DFT results

At the PBE0@PBE level, a freestanding sheet of orthorhombic GeS in Pnma, orthorhombic (3L) shows a calculated E_gap of 2.6 eV. Measurements on GeS (Pnma) find a band gap of 1.6 eV (nanostructure, 60 layers, absorption edge).
According to SevenNet-0 (machine-learned potential), monoclinic ordered In₀.₅Al₀.₅N in Pm, monoclinic has a formation enthalpy of -0.6 eV per atom.
At the MACE-MPA-0 (machine-learned potential) level, tetragonal In₃P₂Sb in I4̄m2, tetragonal shows a formation enthalpy of -0.2 eV per atom.
According to WC, the (110) surface of InGaS3 in C2/m (11.0 Å film) has a CBM depth below vacuum of 5.3 eV.
At the r2SCAN+SOC level, As_Te in a sheet of TiSTe (1 out of 12) (remark: doubtful: it includes the strain energy of another functional's geometry) shows a substitution energy of 0.7 eV.
According to rev-vdW-DF2, P_Se (next to 3 Pt) in trigonal hafnium platinum selenide HfPtSe₄ in P3̄m1, trigonal (1 out of 16) has a substitution energy of 0.7 eV.
At the rSCAN level, NbWS2Se2 in P3m1 (remark: doubtful) shows a mean density of states in a window of roughly ±0.4 eV centred on EF of 0.371 states/eV per atom.
At the PBE+U level, tetragonal calcium copper oxide CaCu₂O₂ in I4₁/amd, tetragonal shows an effective mass of electrons of 0.46 m_e.